Calculated properties

HSE06 hybrid DFT predicts that cubic AlCu7 (space group Fm-3m, No. 225) has a density of electronic states g(E) within roughly 0.2 eV on either side of the Fermi level of 0.172 states/eV per atom. DFT (PBEsol) gives hexagonal MnCo4Fe (space group P6/mmm, No. 191) (+1.2% uniaxial strain along [0001]) (remark: doubtful) a density of electronic states g(E) within roughly 0.2 eV on either side of the Fermi level of 0.993 states/eV per atom, a spin polarisation of the electronic states near the Fermi level of -36.24 %, a highest spin moment of any atom of 2.850 Bohr magnetons, a strain energy of 1.734 meV/atom and a uniaxial stress (tension positive) of 4.155 GPa. HISS gives tetragonal Ni3Ge (space group I4/mmm, No. 139) a density of electronic states g(E) within roughly 0.2 eV on either side of the Fermi level of 0.317 states/eV per atom and an average electron speed at the Fermi level of 7.599 10⁵ m/s. HSE06 hybrid DFT gives tetragonal TiHfN (space group P4/nmm, No. 129) a density of electronic states g(E) within roughly 0.2 eV on either side of the Fermi level of 0.336 states/eV per atom. WC gives tetragonal InCuHf2 (space group P4/mmm, No. 123) a density of electronic states g(E) within roughly 0.2 eV on either side of the Fermi level of 0.696 states/eV per atom and an average electron speed at the Fermi level of 3.250 10⁵ m/s. OFR2 gives trigonal NbHf2C3 (space group P-3m1, No. 164) a density of electronic states g(E) within roughly 0.2 eV on either side of the Fermi level of 0.264 states/eV per atom. DFT (PBEsol) gives orthorhombic Al4Cu2Rh (space group Cmmm, No. 65) a density of electronic states g(E) within roughly 0.2 eV on either side of the Fermi level of 0.242 states/eV per atom, a Hill-averaged shear modulus G_H of 85.28 GPa, a modulus of elasticity (Hill average) of 212.6 GPa, a Poisson's ratio (Hill) of 0.246, a longitudinal sound speed in the polycrystalline material of 6.692 km/s and a polycrystalline shear wave velocity of 3.883 km/s. r2SCAN+rVV10 predicts that cubic CuRuHf2 (space group Fm-3m, No. 225) has a density of electronic states g(E) within roughly 0.2 eV on either side of the Fermi level of 0.672 states/eV per atom and an average electron speed at the Fermi level of 3.829 10⁵ m/s. r2SCAN meta-GGA gives orthorhombic AuSb (space group Cmcm, No. 63) a density of electronic states g(E) within roughly 0.2 eV on either side of the Fermi level of 0.353 states/eV per atom and an average electron speed at the Fermi level of 8.601 10⁵ m/s. In the lab, Mo (Im-3m) shows a product of resistivity and mean free path of 7.7 10⁻¹⁶ Ω m² (film, 295 K, by Fuchs' model, Fuchs-Sondheimer fit of resistivity against thickness). In the lab, unstrained Mo (Im-3m) shows a plasma energy of 7.46 eV (Drude fit by eye to infrared optical constants). revTPSS gives cubic Mo (space group Im-3m, No. 229) (-0.5% uniaxial strain along [110]) a density of electronic states g(E) within roughly 0.2 eV on either side of the Fermi level of 0.608 states/eV per atom, an average electron speed at the Fermi level of 8.005 10⁵ m/s, an orientationally averaged unscreened plasma frequency of 8.606 eV and a bulk resistivity × MFP, directional mean of 6.116 10⁻¹⁶ Ω m². PBEsol+SOC predicts that tetragonal CoAgP (space group P4/nmm, No. 129) has a density of electronic states g(E) within roughly 0.2 eV on either side of the Fermi level of 0.781 states/eV per atom, a highest spin moment of any atom of 0.426 Bohr magnetons and a maximum absolute local orbital moment of 0.002 Bohr magnetons. r2SCAN meta-GGA gives orthorhombic In2NiLaSi (space group Imm2, No. 44) (on the lattice of LaPdIn2Si) a density of electronic states g(E) within roughly 0.2 eV on either side of the Fermi level of 0.280 states/eV per atom. DFT (PBEsol) gives cubic YLaAl4 (space group F-43m, No. 216) a density of electronic states g(E) within roughly 0.2 eV on either side of the Fermi level of 0.673 states/eV per atom. r2SCAN+rVV10 predicts that PdNi3Si4 (space group Amm2) has a density of electronic states g(E) within roughly 0.2 eV on either side of the Fermi level of 0.252 states/eV per atom. mBEEF predicts that rhombohedral Rh4Pt3Ir (space group R-3m, No. 166) (at 4.5 GPa) has a density of electronic states g(E) within roughly 0.2 eV on either side of the Fermi level of 1.306 states/eV per atom. DFT (PBEsol) predicts that orthorhombic Co2WTa3 (space group Fmm2, No. 42) (+1.5% biaxial strain in the (001) plane) has a density of electronic states g(E) within roughly 0.2 eV on either side of the Fermi level of 0.846 states/eV per atom, a strain energy of 6.966 meV/atom and a mean biaxial stress (tension positive) of 5.048 GPa.